Simulation summary

InGaN2 (space group I-42d) was studied in PBE, where its density equals 6.410 g cm⁻³, its mean nearest-neighbour (NN) spacing equals 2.031 Å, its unit cell dimension a equals 4.820 Å, its unit-cell edge length c equals 9.480 Å and its mean bond length at the Ga site for 4-fold coordination equals 1.981 Å.

Within PBE, a sheet of HfSeTe (two layers, turned 180°, Te over Se) (remark: doubtful) is found to have a WF of 4.9 eV.

TiWO4 (space group P-421m) (2 + 2 superlattice) was studied in SevenNet-0 (machine-learned potential) (remark: doubtful: it relaxed to a cell whose proportions differ from the given one's by over 8%), where its bulk modulus equals 191 GPa.

Within PET-OMat-S (machine-learned potential), Pd2SiGe (space group #26) (1 + 1 superlattice) is found to have an E_form of -0.5 eV atom⁻¹.

Within PBE+D3, GaAlAsP (space group #160) (2 + 2 superlattice) is found to have a cell volume per atom of 22 Å^3/atom.

Measurements on NiS (R3m) find a formation enthalpy of -82 kJ/mol (millerite, 298.15 K). Within PBEsol, millerite (NiS) (space group #160) is found to have an E_form of -0.5 eV atom⁻¹.

LiAg2Ge (space group #225) was studied in LAK, where its density of states N(E) averaged over approximately EF ± 0.4 eV equals 0.230 states/eV per atom.

Measurements on CrNiAs (P-62m) find a net moment of 0.37 μB/atom (at 4.2 K, from magnetisation, by an Arrott plot, on a polycrystal). Within PBE, CrNiAs (space group Pmm2) is found to have a net magnetic moment μ of 0.8 Bohr magnetons per atom.

Within PBEsol, a 2D form of GeBiSbTe4 is found to have a computed band gap of 0.4 eV.

Within PBEsol, Ni2Pd2SiGe3 (space group #6) (2 + 2 superlattice) is found to have an E_form of -0.5 eV atom⁻¹.

ScInGaAlO6 (space group #146) (2 + 2 superlattice) was studied in vdW-DF-cx (remark: doubtful: it includes the strain energy of another functional's geometry), where its E_form equals -2.6 eV atom⁻¹.

InGaAl2AsP2Sb (space group #6) (1 + 1 superlattice) was studied in PBEsol, where its cell volume per atom equals 24 Å^3/atom.

Within PBE+D3, a sheet of Bi2Te2Se is found to have an ionization energy of 5.4 eV.

Within LDA, a 2D form of PtTe (two layers, turned 180°, Te over Te) is found to have a WF of 4.7 eV.

Within vdW-DF-C09, CoPdNi2Ge2Si2 (space group Pm) (2 + 2 superlattice) (remark: doubtful: it includes the strain energy of another functional's geometry) is found to have an E_form of -0.4 eV atom⁻¹.

Within PBE, CsSnClI2 (space group #47) (remark: doubtful: it includes the strain energy of another functional's geometry) is found to have an E_form of -1.2 eV atom⁻¹.